Simulation summary

1. Ba2SrTi3O9 (space group Pmm2, no. 25), +1% uniaxial strain parallel to [010]: DFT-PBE E_strain 0.761 meV/atom, uniaxial stress (+ tensile, − compressive) 1.903 GPa
2. rutile (TiO2), -0.75% (001) biaxial strain: Buckingham (force field) mean atomic volume 10.0 Å^3/atom [lab value: unstrained TiO2 (P42/mnm): volume 10.41 Å³/atom (diffraction)]
3. TaSiC2 (space group P3m1, no. 156), +0.5% (0001) biaxial strain: PET-OMAD-S (machine-learned potential) mean atomic volume 12.3 Å^3/atom
4. InCN2 (space group P63/mmc): optB88-vdW (remark: doubtful: it includes the strain energy of another functional's geometry) enthalpy of formation 0.11 eV per atom
5. zinc-blende GaN: PBE+D3(BJ) calculated VBM–CBM gap 1.57 eV [lab value: band gap 3.3 eV (zincblende, 0 K, direct)]
6. K3MoBr6 (space group Fm-3m, no. 225): DFT-PBE mean atomic volume 37.1 Å^3/atom
7. MoO2 (space group P42nm), on the lattice of MnO2: rSCAN calculated VBM–CBM gap 0.00 eV
8. SnSi4C5 (space group P3m1, no. 156), +1.5% (0001) biaxial strain: DFT-PBEsol mean atomic volume 11.7 Å^3/atom
9. Mg2HgIn2Ga (space group Pm, no. 6): MACE-MPA-0 (machine-learned potential) lowest Γ-point phonon frequency excluding acoustic modes (imaginary reported as negative) 21.33 1/cm
10. Si2GeO6 (space group C2, no. 5): GW (G0W0 from PBE) calculated VBM–CBM gap 7.64 eV
11. alpha-Zr, -2.4% (0001) biaxial strain: DFT (LDA) calculated VBM–CBM gap 0.00 eV [lab value: unstrained Zr (P63/mmc): band gap 0 eV (a metal, no gap)]
12. ZrSnS3Se (space group P3m1, no. 156): PBE+D3(BJ) mean atomic volume 23.0 Å^3/atom
13. Ga2TeSe (space group R3m): PBE+D3(BJ) mean atomic volume 27.0 Å^3/atom
14. InTe (space group C2/m, no. 12), pressurized to 1.5 GPa: r2SCAN+D3(BJ) average DOS within approximately ±0.2 eV of the Fermi level 0.250 states/eV per atom, mean Fermi velocity ⟨vF⟩ 6.094 10⁵ m/s
15. HgBa2Ca2Zn3O8 (space group P4/mmm, no. 123): DFT (LDA) enthalpy of formation -2.30 eV per atom
16. Pb3C2Ge (space group P3m1): DFT-r2SCAN mean atomic volume 23.0 Å^3/atom